First-principles data

[r2SCAN meta-GGA] BiCuTe2 [R3m]: volume = 30.3 Å³ per atom
[HSE06 hybrid DFT] lithium orthotantalate [P2/c]: calculated band gap = 6.13 eV [expt.: Li3TaO4 (alloy, Fm-3m): band gap = 4.65 eV]